Crystal  Symmetry  System  Method  Remark  Computed least direct gap [eV]  measured
defect chalcopyrite CdGa2S4  I-4  on the r2SCAN structure  QSGW  -  4.23  smallest direct gap = 3.25 eV (thiogallate, 300 K, forbidden transition, optical)
Bi4Si3O12  I-43d  -  HSEsol  -  5.41  optical gap = 4.35 eV (single crystal, transmission cut-off wavelength)
cubic GaMo4S8  -  -  r2SCAN0  -  1.78  -
orthorhombic NdGaO3  -  -  LAK  4f levels left out  4.65  smallest direct gap = 6.29 eV (generalized ellipsometry)
TlAsS2  P21/c  on the r2SCAN+rVV10 structure  evGW0  -  2.81  band gap = 1.8 eV (lorandite)
orthorhombic Ta3N5  -  on the r2SCAN structure  HSE06 hybrid DFT  -  2.48  -
alpha-GaTe  -  on the r2SCAN+rVV10 structure  GLLB-SC  -  1.65  band gap = 1.8 eV (layered, 0 K)
BiO(IO3)  Pca21  on the r2SCAN+rVV10 structure  G₀W₀@r2SCAN  -  4.13  -
omeiite (OsAs2)  Pnnm  -  HSE06 hybrid DFT  -  1.62  -
foordite SnNb2O6  -  on the r2SCAN structure  PBE0  -  3.34  -
NiNb2O6  Pbcn  -  HSEsol  -  4.35  band gap = 2.2 eV (columbite-type orthorhombic)
Ge  -  on the r2SCAN structure  r2SCANh  -  0.80  -
Cs2HgSe2  Pbam  on the r2SCAN+rVV10 structure  evGW0  -  4.02  optical gap = 2.9 eV (powder, diffuse reflectance onset)
CdI2-type GeI2  P-3m1  on the r2SCAN+rVV10 structure  G₀W₀@HSE06  -  3.00  band gap = 2.59 eV (optical measurement)
NaBaP3O9  P212121  -  r2SCANh  -  7.28  -
Cs3Nb2AsSe11  Cc  -  DFT (PBEsol)  -  1.22  -
rutile SnO2  P42/mnm  on the r2SCAN structure  TASK  -  2.66  band gap = 3.6 eV (bulk)
SrMg3SiN4  I41/a  on the r2SCAN structure  GLLB-SC  -  5.12  -
CoF2  P42/mnm  -  B3LYP  -  4.79  -
defect chalcopyrite HgGa2S4  -  on the r2SCAN structure  DD-r2SCANH with spin-orbit coupling  -  3.01  smallest direct gap = 2.84 eV (thiogallate, 300 K, optical)
Cs2PdSe8  I41/acd  -  HSEsol  -  2.12  -
fluorapatite (Ca5(PO4)3F)  -  -  r2SCANh  -  7.37  -
cotunnite-type BaH2  -  -  B3LYP  -  5.07  -
chalcopyrite CdSiAs2  I-42d  on the r2SCAN structure  r2SCANh  -  1.56  band gap = 1.6 eV